Calculated properties

compound; space group; system; measured; method; remark; highest zone-center phonon frequency [cm-1]
ZrGaZn2; I4/mmm; -; -; HSE06; without LO-TO splitting; 222
MgLuScIn; F-43m; -; -; HSE06; without LO-TO splitting; 242
Ag2ZnSiSSe3; Cm; -1.6% biaxial strain in the (100) plane; -; PBEsol; without LO-TO splitting; 469
Fr2RbH3; I4/mmm; -2% biaxial strain in the (100) plane; -; SG4; without LO-TO splitting; 655
rock-salt gallium nitride; Fm-3m; -; GaN (F-43m): highest zone-centre phonon 552 cm⁻¹; PBEsol; without LO-TO splitting; 242
Cd7S5Se2; R3m; -; -; PET-OMAD-S (machine-learned potential); without LO-TO splitting; 290
Sc2Hf2O5Se2; I4/mmm; -; -; r2SCAN+D3(BJ); without LO-TO splitting; 862
InCu; P63/mmc; -; -; rev-vdW-DF2; without LO-TO splitting; 248